Calculated properties

strontium calcium sulfide Sr<sub>4</sub>CaS<sub>5</sub> [I4/mmm]
functional: mBEEF
computed band gap E<sub>g</sub>: 3.32 eV

delafossite PdCoO<sub>2</sub> [R-3m], ε<sub>biax</sub> = -1.6% in the (10-10) plane
functional: hybrid DFT (HSE06)
computed band gap E<sub>g</sub>: 0.00 eV
lab value: unstrained PdCoO2 (R-3m): band gap 0 eV (a metal, no gap)